Computed values

We ran PBEsol on purple plague (AuAl2) (-1.6% [001] uniaxial strain) (remark: without LO-TO splitting) and found that its highest phonon wavenumber at q = 0 (without LO–TO splitting) is 283 cm^-1.
When K2PtSeS (space group Pmmm) (biaxially strained by -1.6% in the (001) plane) is calculated with PET-OMat-S (machine-learned potential) (remark: without LO-TO splitting), the highest phonon wavenumber at q = 0 (without LO–TO splitting) is 329 cm^-1.
As measured, unstrained C (diamond, Fd-3m) has a highest zone-centre phonon of 1332.3 cm⁻¹ (Raman). When C (space group Fd-3m) (biaxially strained by +2% in the (001) plane, cell otherwise fixed) is calculated with PBEsol (remark: without LO-TO splitting), the highest phonon wavenumber at q = 0 (without LO–TO splitting) is 1265 cm^-1.
We ran PET-OMat-S (machine-learned potential) on TlCuMnN2 (space group P-4m2) (remark: without LO-TO splitting) and found that its highest phonon wavenumber at q = 0 (without LO–TO splitting) is 530 cm^-1.
When TaNb2C3 (space group Immm) (biaxially strained by +1% in the (001) plane) is calculated with LDA (remark: without LO-TO splitting), the highest phonon wavenumber at q = 0 (without LO–TO splitting) is 651 cm^-1.
When LaLuO3 (space group P3m1) (+1% uniaxial strain along [0001]) is calculated with PBEsol (remark: without LO-TO splitting), the highest phonon wavenumber at q = 0 (without LO–TO splitting) is 512 cm^-1.
We ran EAM (force field) on Ti2TaCo6Al3 (space group Pmm2) (remark: without LO-TO splitting) and found that its highest phonon wavenumber at q = 0 (without LO–TO splitting) is 350 cm^-1.
When YGaInN3 (space group P3m1) is calculated with r2SCAN+rVV10 (remark: without LO-TO splitting), the highest phonon wavenumber at q = 0 (without LO–TO splitting) is 612 cm^-1.
We ran PBEsol on Sc3BiO6 (space group R3) (remark: without LO-TO splitting) and found that its highest phonon wavenumber at q = 0 (without LO–TO splitting) is 641 cm^-1.
When HgZrNSb (space group P3m1) is calculated with PET-MAD-S 1.6 (machine-learned potential) (remark: doubtful: it relaxed to a cell whose proportions differ from the given one's by over 8%; without LO-TO splitting), the highest phonon wavenumber at q = 0 (without LO–TO splitting) is 693 cm^-1.
We ran PBEsol on CoAl3 (space group P4/mmm) (biaxially strained by +2.4% in the (001) plane, cell otherwise fixed) (remark: without LO-TO splitting) and found that its highest phonon wavenumber at q = 0 (without LO–TO splitting) is 299 cm^-1.
When WN (space group P6_3mc) (biaxially strained by -3.6% in the (0001) plane, cell otherwise fixed) is calculated with PET-MAD-S 1.6 (machine-learned potential) (remark: without LO-TO splitting), the highest phonon wavenumber at q = 0 (without LO–TO splitting) is 807 cm^-1.
We ran MACE-MPA-0 (machine-learned potential) on Th2Pd (space group I4/mcm) (remark: without LO-TO splitting) and found that its highest phonon wavenumber at q = 0 (without LO–TO splitting) is 124 cm^-1.
When Sr2ZrPbO6 (space group P4/mmm) is calculated with MACE-MPA-0 (machine-learned potential) (remark: without LO-TO splitting), the highest phonon wavenumber at q = 0 (without LO–TO splitting) is 725 cm^-1.
As measured, YTaO4 (C2/c) has a highest zone-centre phonon of 825 cm⁻¹ (powder, Raman at room temperature). We ran SevenNet-0 (machine-learned potential) on YTaO4 (space group I4_1md) (remark: without LO-TO splitting) and found that its highest phonon wavenumber at q = 0 (without LO–TO splitting) is 777 cm^-1.
We ran PET-OMat-S (machine-learned potential) on a two-dimensional (2D) nanosheet of LaTe3 (constrained to the ThTe3 lattice) (remark: without LO-TO splitting) and found that its highest phonon wavenumber at q = 0 (without LO–TO splitting) is 151 cm^-1.